1. CuAu I: r²SCAN shear modulus G 28.3 GPa, Young's modulus 80.1 GPa, Poisson's ratio ν 0.42, mass density 14.9 g/cm3, bulk modulus under hydrostatic loading 158 GPa, universal elastic anisotropy (A_U) 5.5; vs measured: CuAu (tetra-auricupride, P4/mmm): density 15.03 g/cm³; CuAu (alloy, Fm-3m): bulk modulus 163 GPa ((C11+2C12)/3 from measured elastic constants); CuAu (fcc, Fm-3m): Young's modulus 102.97 GPa (polycrystal)